Computed values

rev-vdW-DF2 gives CClN [Imm2] a mean atomic volume of 21.2 Å3/atom. Experiment gives CClN (Pmmn) a volume of 21.63 Å³/atom (diffraction).

r2SCAN+D3(BJ)-ATM gives Zn5Ir6Al [Immm] (+1% uniaxial strain along [100]) a mean atomic volume of 13.5 Å3/atom.

r2SCAN+D3(BJ)-ATM gives Ti<sub>3</sub>Te<sub>4</sub> [R-3] a mean atomic volume of 28.0 Å3/atom.

WC predicts that GaAlPAs [P3m1] ((0001)-plane biaxial strain: +3%) has a mean atomic volume of 22.9 Å3/atom.

DFT (PBEsol) gives ScAgCr<sub>2</sub>O<sub>8</sub> [I-4m2] a mean atomic volume of 12.2 Å3/atom.

DFT (PBEsol) predicts that Cs<sub>2</sub>NaLi<sub>2</sub>Br<sub>5</sub> [P1] (uniaxial [100] strain of +3%) has a mean atomic volume of 33.0 Å3/atom.

DFT-LDA gives wurtzite InN [P63mc] a mean atomic volume of 15.3 Å3/atom. When it is measured, the volume is 15.39 Å³/atom (diffraction).

PET-OMat-S (machine-learned potential) predicts that Nb8Ti [I4/mmm] (-2.4% biaxial strain in the (100) plane) has a mean atomic volume of 17.8 Å3/atom.

r2SCAN+D3(BJ) predicts that WSeTe [Cm] has a mean atomic volume of 23.6 Å3/atom.

HSE06 hybrid DFT gives Ta<sub>2</sub>CoNiSi<sub>2</sub> [R-3m] a mean atomic volume of 15.1 Å3/atom.

DFT (PBEsol) predicts that NbFeIr<sub>2</sub> [P4/mmm] has a mean atomic volume of 13.8 Å3/atom.

WC predicts that AuBi<sub>3</sub>O<sub>6</sub> [P2/m] has a mean atomic volume of 15.4 Å3/atom.

r2SCAN meta-GGA gives LiScPdGe [P4<sub>2</sub>22] a mean atomic volume of 16.4 Å3/atom.

PET-OMAD-S (machine-learned potential) gives Cs<sub>2</sub>TlGaCl<sub>6</sub> [P4/mmm] a mean atomic volume of 29.9 Å3/atom.

DFT (PBEsol) gives VFe<sub>2</sub>C [Pna2<sub>1</sub>] a mean atomic volume of 9.3 Å3/atom.

DFT (PBEsol) gives Rb<sub>2</sub>O<sub>8</sub>IBr [I-4m2] (external pressure of 5 GPa) a mean atomic volume of 16.5 Å3/atom.